Compound  Symmetry  System  experiment  Theory  Remark  Result
trigonal B2NP  P3m1  -  -  DFT (PBEsol)  -  lowest optical phonon frequency at Γ (imaginary shown as negative) 267.1 cm⁻¹
TaTiMoP3  P3m1  -  -  DFT (PBEsol)  -  K_0 193 GPa
cubic PbCa3  Pm-3m  -  -  r2SCAN meta-GGA  doubtful: it includes the strain energy of another functional's geometry  E_f -0.48 eV/atom
trigonal AlBNP  P3m1  -  -  DFT (PBEsol)  -  volume 11.4 Å^3/atom
tetragonal InRbTe2  I4/mcm  -  -  DFT (PBEsol)  -  volume 35.3 Å^3/atom
TiAl3-type Ga3Nb  -  -0.75% biaxial strain in the (001) plane  -  DFT (PBEsol)  -  in-plane ρλ product 53.44 10⁻¹⁶ Ω m²; ρ × λ parallel to the c axis 33.95 10⁻¹⁶ Ω m²; energy relative to the unstrained structure 1.892 meV/atom; mean in-plane stress (negative in compression) -2.688 GPa
tetragonal VTi2C3  I4/mmm  -  -  DFT (PBEsol)  -  K_0 285 GPa
hcp Y  P63/mmc  -  volume = 33.79 Å³/atom (diffraction)  DFT (PBE)  -  volume 32.8 Å^3/atom
trigonal AlBPSb  P3m1  at 9 GPa  -  DFT (PBEsol)  -  lowest optical phonon frequency at Γ (imaginary shown as negative) 66.13 cm⁻¹; average κ_L at 300 K 69.99 W m⁻¹ K⁻¹; lattice thermal conductivity κ_⊥ (normal to c) at 300 K 82.87 W m⁻¹ K⁻¹; phonon thermal conductivity along the c-axis at 300 K 44.22 W m⁻¹ K⁻¹; directionally averaged lattice thermal conductivity at 300 K without isotope scattering 72.41 W m⁻¹ K⁻¹
O3-RhNaO2  R-3m  -  -  PET-OMAD-S (machine-learned potential)  -  K_0 124 GPa
rhombohedral RbO3Br  R3m  -0.5% biaxial strain in the (0001) plane  -  DFT (PBEsol)  -  energy relative to the unstrained structure 0.215 meV/atom; mean in-plane stress (negative in compression) -0.239 GPa
gamma''-NbNi3  I4/mmm  -  -  DFT (PBEsol)  without LO-TO splitting  highest-frequency Γ mode without LO–TO splitting 245 cm⁻¹
sphalerite-type CdTe  -  +1% biaxial strain in the (001) plane  -  PET-OMat-S+D3(BJ) (machine-learned potential)  -  energy relative to the unstrained structure 0.529 meV/atom; mean in-plane stress (negative in compression) 0.277 GPa
rocksalt TaC  Fm-3m  +2.4% uniaxial strain along [001]  unstrained TaC (Fm-3m): volume = 11.04 Å³/atom (diffraction)  MACE-MPA-0 (machine-learned potential)  -  volume 11.3 Å^3/atom
rhombohedral AlInSc2N4  R3m  -  -  PW91  doubtful: it includes the strain energy of another functional's geometry  E_f -1.34 eV/atom
IrO2  P42/mnm  at 1.5 GPa  IrO2 (P42/mnm) at ambient pressure: volume = 10.68 Å³/atom (diffraction)  r2SCAN meta-GGA  -  volume 10.6 Å^3/atom
CuNiAl2  Fm-3m  -  -  DFT-LDA  -  lowest optical phonon frequency at Γ (imaginary shown as negative) 145.0 cm⁻¹
trigonal InBPSb  P3m1  -  -  RPBE  -  harmonic mean of the directional hole effective masses 0.115 mₑ
tetragonal TiHfGe2  P4/mmm  -  -  DFT (PBE)  -  theoretical VBM–CBM gap 0.00 eV
cubic WNb  Pm-3m  -  -  DFT (PBEsol)  -  volume 16.4 Å^3/atom
rhombohedral HfSiC2  R3m  -1.2% biaxial strain in the (0001) plane  -  DFT (PBEsol)  -  lowest optical phonon frequency at Γ (imaginary shown as negative) 118.2 cm⁻¹
Ta2IrCu  I4/mmm  -  -  r2SCAN meta-GGA  without LO-TO splitting  highest-frequency Γ mode without LO–TO splitting 212 cm⁻¹
trigonal Al3CuPt  P3m1  -  -  r2SCAN meta-GGA  -  K_0 138 GPa
trigonal In3P2As  P3m1  -  -  DFT (PBE)  -  volume 27.4 Å^3/atom